DFT results

formula & symmetry & case & observed & theory & result \\
\hline
Cs$_{3}$RbCl$_{4}$ & Im-3m & - & - & DFT-PBE & direction-averaged hole mass m$_{h}$ (harmonic mean) 1.292 m0 \\
SrHfZn2 & P4/mmm & - & - & MACE-MPA-0 (machine-learned potential) & elastic tensor component C$_{44}$ 33.62 GPa; ν (Hill average) 0.235; polycrystalline longitudinal sound velocity 3.571 km s⁻¹; shear sound speed (polycrystalline) 2.102 km s⁻¹; Debye characteristic temperature from elastic data 244.5 K \\
SrCaRu$_{2}$O$_{6}$ & Amm2 & neutral vacant O site (site 4 of 4), 30-atom cell & - & DFT-PBE & density of states N(E) averaged over approximately E$_{F}$ ± 0.4 eV 0.664 states/eV per atom \\
C49-TiSi$_{2}$ & - & - & TiSi2 (Fddd): volume = 14.14 Å³/atom (diffraction) & MACE-MPA-0 (machine-learned potential) & cell volume per atom 14.3 A^3/atom \\